First-principles data

compound & space group & case & expt. & theory & remark & result \\
\hline
La5Si3 & I4/mcm & - & band gap = 0 eV (a metal, no gap) & r²SCAN & - & calculated bandgap energy 0.00 eV \\
wurtzite-derived orthorhombic ZnSnN$_2$ & Pna2$_1$ & - & - & r²SCAN & - & bulk modulus B 151 GPa \\
ZrGe & Pnma & (210) surface & - & r²SCAN & - & surface formation energy 1.21 J m⁻² \\
Tl2Te3O7 & P-1 & gap: HSE06, wavelength: 193, period: 100, width: 30, height: 150 & - & an index that was given by hand & with an index that was given by hand & wire-grid polarizer extinction ratio at 193 nm 31.5 dB; wire-grid transmittance T at λ = 193 nm 30 %; film n at 193 nm 2.01; imaginary part of the film's refractive index at 193 nm 1.12 \\
δ-SrSiO$_3$ & - & - & - & r²SCAN & - & modulus of rigidity 39 GPa; modulus of elasticity in tension 102 GPa \\
Bi$_4$O$_7$ & P$\bar{1}$ & - & - & r²SCAN & - & ΔE$_f$ -1.20 eV atom⁻¹ \\
MgGeAs$_2$ & I$\bar{4}$2d & - & - & strained cells' levels (r²SCAN, without spin-orbit coupling) & - & deformation potential Ξ of the conduction band 5.7 eV \\
BaRhPb & Pnma & (101)-oriented surface & - & r²SCAN+rVV10 & - & WF 2.42 eV \\
BeTe & F-43m & - & - & r²SCAN+rVV10 & - & average sound velocity v$_m$ 3.20 km s⁻¹; maximum sound velocity over all directions 5.10 km s⁻¹; slowest speed of sound in any crystal direction 2.49 km s⁻¹; acoustic impedance Z (polycrystal) 24.5 MRayl; amorphous limit of the lattice thermal conductivity at 300 K from the Cahill model 0.69 W/m-K \\
Zr$_2$Co$_3$Ga & P6$_3$/mmc & - & - & r²SCAN & - & max. atomic moment 1.58 Bohr magnetons; net magnetization 0.00 T; abs(P(E$_F$)) 0.00 %; energy advantage of parallel spin alignment over the best alternative arrangement -16 meV per magnetic atom \\
AgInSnSe$_4$ & I$\bar{4}$ & - & - & r²SCAN+rVV10 & - & frequency of the most intense infrared-active mode 206 cm⁻¹; integrated molar absorption coefficient of the strongest IR line 332 km/mol per formula unit; total IR intensity per unit volume 5.21 km/mol per Å³; relative contribution of the strongest band to the total infrared intensity 33 %; ω$_{max}$(Γ) without LO-TO splitting 239 cm⁻¹ \\
PdAuSb$_2$ & P$\bar{3}$m1 & - & - & r²SCAN, with independent particles & - & imaginary part of the film's refractive index at 248 nm 2.03; film n at 248 nm 1.64 \\
Rb4OCl2 & I-42d & - & - & HSE06 & - & calculated bandgap energy 2.97 eV \\
KFeO$_2$ & I$\bar{4}$2d & - & KFeO2 (Pbca): formation enthalpy = -691 kJ/mol (298 K, thermochemical tables) & r²SCAN & - & ΔE$_f$ -1.81 eV atom⁻¹ \\
Ca$_3$Zn$_3$Ga$_2$ & Cmcm & - & - & r²SCAN & - & intermediate principal plasma energy normalized to the largest 0.86; flat-surface solar absorptance 38 %; daylight transmittance at a film thickness of 200 nm 0.00 %; −ε$_1$/ε$_2$ at 555 nm 0.47; reflectivity at 555 nm 61 %; reflectance contrast between polarisations at 555 nm 13 points \\
ScTi$_4$N$_6$ & Cmcm & - & - & r²SCAN & - & bulk modulus B 245 GPa \\
Mg2Cd3Se5 & I-4m2 & (001) surface & - & r²SCAN+rVV10 & - & surface formation energy 0.61 J m⁻² \\
Zr$_3$AuS & Cmcm & - & - & r²SCAN & - & ρ$_{calc}$ 8.28 g/cm3; energy relative to competing phases -2 meV per atom; cohesive energy 5.71 eV atom⁻¹; total density of states (TDOS) at E$_F$ 0.86 per eV per atom \\
MgZn$_2$S$_3$ & Cc & - & - & a fit to the RPA's screening (on r²SCAN's bands) & - & inverse screening length 1.25 Å⁻¹ \\
Sc$_3$TaRu$_3$ & R3m & - & - & r²SCAN & - & bulk modulus B 147 GPa \\
CdAlSbTe & R3m & temperature: 300, mass of: Cd, mass: 21.1 & - & Boltzmann equation in r²SCAN+rVV10, with Cd's mass set to 21.1 & - & average lattice thermal conductivity at 300 K (BTE, r2SCAN) with the atomic mass of one element changed 11.61 W/m-K; lattice thermal conductivity along the most conductive direction at 300 K (BTE, r2SCAN, atomic mass of one element changed) 12.14 W/m-K; lowest directional κ$_L$ at 300 K (r2SCAN, phonon BTE, mass of one element altered) 10.54 W/m-K; ratio of maximum to minimum directional lattice thermal conductivity at 300 K from the Boltzmann transport equation with r2SCAN and an altered atomic mass for one element 1.15; direction-averaged κ$_L$ at 300 K without isotope scattering (r2SCAN phonon BTE, modified atomic mass for one element) 11.91 W/m-K; mean phonon Γ/ω at 300 K (r2SCAN BTE, atomic mass of one species altered) 1.14 % \\
Ba$_2$Fe$_2$OS$_2$F$_2$ & I4/mmm & - & - & r²SCAN & - & bulk modulus B 75 GPa \\
HfGe2O6 & C2/c & - & - & derived from HSE06, and from the Bethe-Salpeter equation (on r²SCAN's bands, from G0W0's gap), with any spin-orbit correction & - & optical gap (first bright exciton, SOC-corrected) 6.53 eV \\
La$_2$TiO$_5$ & Pnma & - & - & r²SCAN+U+rVV10 & - & modulus of rigidity 53 GPa; modulus of elasticity in tension 140 GPa \\
Th$_3$Au & Cmcm & - & - & r²SCAN+rVV10 & - & bulk modulus B 74 GPa \\
Ca4HfO6 & R-3c & temperature: 300 & - & Boltzmann equation in PET-MAD, on a structure that the potential relaxed and DFT didn't & - & off-diagonal fraction κ$_{OD}$/κ$_L$ at 300 K (phonon Boltzmann transport, MLFF) 31.81 %; fraction of the scattering of heat-carrying phonons arising from four-phonon (4ph) processes at 300 K in a Boltzmann transport calculation with a machine learning interatomic potential (MLIP) 12.4 %; phonon mean free path at 50% cumulative lattice thermal conductivity at 300 K (BTE, machine-learning potential) 7.9 nm; κ$_{ph}$(300 K) along a from Boltzmann transport with a machine-learned force field 1.77 W/m-K; lattice thermal conductivity along the b axis at 300 K from the Boltzmann transport equation with a machine-learning potential 1.77 W/m-K; lattice thermal conductivity along [001] at 300 K obtained by solving the BTE with MLIP force constants 3.15 W/m-K \\
ordered Na$_{0.5}$Li$_{1.5}$SrCd$_6$ & P$\bar{6}$m2 & - & - & r²SCAN & - & magnetic moment per atom 0.00 μ_B/atom \\
KTiPSe5 & C2/m & - & - & r²SCAN+rVV10 & - & modulus of rigidity 8 GPa; modulus of elasticity in tension 22 GPa \\
RbCa(CO$_3$)F & P$\bar{6}$2m & - & - & HSE06 & - & calculated direct gap E$_g$^dir 6.20 eV \\
ordered Hg$_{0.75}$Zn$_{0.25}$Te & I$\bar{4}$2m & - & - & HSE06 & - & ΔE$_f$ -0.36 eV atom⁻¹ \\
double perovskite Sr$_2$GdRuO$_6$ & - & - & - & r²SCAN & - & volume per atom 13.9 A^3/atom \\
Ca$_2$Ru$_2$Al & Immm & spin-orbit: if heavy & - & r²SCAN & - & 300 K resistivity of 8-nm-wide square nanowires from r2SCAN, corrected for spin-orbit interaction where applicable 12.0 μΩ·cm \\